{"compound": "Cs2RbYCl6", "space_group": "Fm-3m", "method": "WC", "cell volume per atom [Å³ per atom]": 35.2}
{"compound": "ordered Hf0.5Ti0.5O2", "space_group": "P-4m2", "method": "SevenNet-0 (machine-learned potential)", "cell volume per atom [Å³ per atom]": 10.7}
{"compound": "ordered In0.125Ga0.125Al0.75N", "space_group": "Pm", "system": "uniaxial strain ε = +1.2% along [010]", "method": "DFT-PBEsol", "cell volume per atom [Å³ per atom]": 11.2}
{"compound": "ordered Ba0.5Sr0.5TiO3", "space_group": "Pm", "method": "BLYP", "cell volume per atom [Å³ per atom]": 13.5}
{"compound": "magnesium telluride", "space_group": "Fm-3m", "method": "PET-OMAD-S+D3(BJ) (machine-learned potential)", "cell volume per atom [Å³ per atom]": 24.5, "expt.": "MgTe (P63mc): volume 32.42 Å³/atom (diffraction)"}
{"compound": "α-quartz silica", "system": "(11-20)-plane biaxial strain: +1%", "method": "BKS (force field)", "cell volume per atom [Å³ per atom]": 12.9, "expt.": "unstrained SiO2 (P3121): volume 12.62 Å³/atom (diffraction)"}
{"compound": "SiGe7", "space_group": "Pmm2", "system": "+2% biaxial strain in the (100) plane", "method": "DFT (r2SCAN)", "cell volume per atom [Å³ per atom]": 23.2}
{"compound": "ordered Mg2Hf0.5Ti0.5O4", "space_group": "P222_1", "system": "(001)-plane biaxial strain: +2.4%", "method": "SevenNet-0 (machine-learned potential)", "cell volume per atom [Å³ per atom]": 11.8}